[HSE06] Mg2CdO3 (magnesium cadmium oxide) (space group P4_2/mmc): volume = 16 Å³/atom
[r²SCAN] Sr6S5 (space group C2/m): volume = 30 Å³/atom
[optB88-vdW] Ba2ZrPdO6 (barium zirconium palladium oxide) (space group Fm-3m): volume = 14 Å³/atom
[r²SCAN] ordered Ga2Te2.5S0.5 (space group Cm): volume = 33 Å³/atom
[r²SCAN] ordered Sc3Cu2Al0.5In0.5 (space group I4/mmm): volume = 18 Å³/atom
[HISS] ZrSc2Pt3Pd3In3 (space group Imm2), -1% biaxial strain in the (100) plane: volume = 17 Å³/atom
[vdW-DF3-opt1] Al2PAs (space group P3m1): volume = 22 Å³/atom
[HSE06] Ti3Ta3Al2C4 (titanium tantalum aluminum carbide) (space group P-3m1): volume = 13 Å³/atom
[PBEsol] CdAs2 (cadmium arsenide) (space group I4_122), -1.5% uniaxial strain along [110]: volume = 24 Å³/atom
[SevenNet-0 (machine-learned potential)] Sr2InO3F (space group P4/nmm): volume = 16 Å³/atom
[HSE06] CdSiN2 (space group I-4m2): volume = 20 Å³/atom
[PBEsol] BaLa2SnO6 (barium lanthanum tin oxide) (space group R3), -1.5% uniaxial strain along [0001]: volume = 16 Å³/atom
[LDA] 3R-NbSe2: volume = 20 Å³/atom; vs experiment: volume = 21.62 Å³/atom (diffraction)
[PET-MAD-S 1.6 (machine-learned potential)] ordered CuBS0.5Se1.5 (space group C2): volume = 16 Å³/atom
[HSE06] Ti2Au4Ni2B (titanium gold nickel boride) (space group I4/mmm): volume = 15 Å³/atom
[N12] PbSn4SeTe4 (space group I4mm): volume = 32 Å³/atom
[HSE06] LiCl (lithium chloride) (space group P6_3/mmc): volume = 20 Å³/atom; vs experiment: LiCl (Fm-3m): volume = 17.00 Å³/atom (diffraction)
[PET-OMat-S+D3(BJ) (machine-learned potential)] ceria (CeO2) (space group Fm-3m), +1.5% biaxial strain in the (111) plane: volume = 14 Å³/atom; vs experiment: unstrained CeO2 (Fm-3m): volume = 13.18 Å³/atom (298 K, diffraction)
[MACE-MPA-0 (machine-learned potential)] ordered In0.75Al0.25N (space group Pm): volume = 15 Å³/atom
[r²SCAN] Rb3Sc2AlSb3H3 (space group R3): volume = 30 Å³/atom
[mBEEF] BaSbAs (space group P2_1/m): volume = 33 Å³/atom
[r2SCAN+rVV10] CoBa2I6 (cobalt barium iodide) (space group C2/m): volume = 38 Å³/atom
[HSE06] EuMn2Sb2 (europium manganese antimonide) (space group P3m1): volume = 28 Å³/atom; vs experiment: EuMn2Sb2 (P-3m1): volume = 27.71 Å³/atom (diffraction)
[MACE-MPA-0 (machine-learned potential)] intermetallic TaNi6In (space group P4/mmm): volume = 13 Å³/atom